First-principles data

compound  symmetry  case  theory  volume [Å³ per atom]  measured
K₂FeGeTe₄  No. 121  -1% uniaxial deformation along [001]  M06-SX  33  -
SrIn2O4  P21/m  -  r2SCAN  15  SrIn2O4 (Pnma): volume 13.10 Å³/atom (diffraction)
BaZrN2  P4/nmm  at 4 GPa  BLYP  18  -
SnPtO₄  No. 109  -  r²SCAN-L  12  -